rock-salt NaCl (space group Fm3̄m, No. 225) ([110] axis strained uniaxially by -0.8%) was studied in PBE+D3(BJ), where its elastic strain energy equals 0.165 meV atom⁻¹ and its σ_uniaxial (tensile > 0) equals -0.300 GPa.

cubic perovskite CsHgF₃ (P = 10 GPa) was studied in HSE06@PBE, where its theoretical lowest direct bandgap equals 5.702 eV.

B3 BeSe (P = 20 GPa) was studied in MACE-MPA-0+D3(BJ) (machine-learned potential) (remark: without LO-TO splitting), where its highest optical phonon frequency at Γ equals 590 cm⁻¹. In experiments on BeSe (F-43m), the highest zone-centre phonon is 501 cm⁻¹ (film, Raman scattering).

LuZnSn (space group F-43m) (on the lattice of LuAuSn) was studied in GGA-PBEsol, where its DOS within ~0.2 eV of EF equals 0.593 states/eV per atom and its average vF equals 6.108 10⁵ m/s.

Within GGA-PBE, rutile MgF₂ (space group P4₂/mnm, No. 136) is found to have a CBM effective mass of 0.52 m_0.

Within GGA-PBEsol, rutile SnO2 (space group P42/mnm) (+4.5% biaxial strain in the (001) plane) is found to have a min. optical phonon freq. at Γ (imag. as negative) of 135.8 cm⁻¹, an average lattice thermal conductivity at room temperature of 26.86 W/mK, a κL (⊥ c, 300 K) of 17.48 W/mK, a κL,c(300 K) of 45.63 W/mK and an isotopically pure lattice thermal conductivity κ_pure at room temperature, averaged over x, y and z of 28.11 W/mK. As measured, unstrained SnO2 (P42/mnm) has a thermal conductivity of 30.4 W/(m K) (328 K) and a thermal conductivity of 98 W/(m K) (along c, 300 K). As measured, unstrained SnO2 (rutile, P42/mnm) has a thermal conductivity of 55 W/(m K) (in the basal plane).

Within GGA-PBEsol, IrPt3 (space group Pm-3m) is found to have a formation energy of 0.08 eV per atom.

cubic BAs (space group F4̄3m, No. 216) (biaxially strained by +1.6% in the (111) plane) was studied in PET-OMat-S (machine-learned potential), where its elastic strain energy equals 7.060 meV atom⁻¹ and its average in-plane stress (tensile positive) equals 4.958 GPa.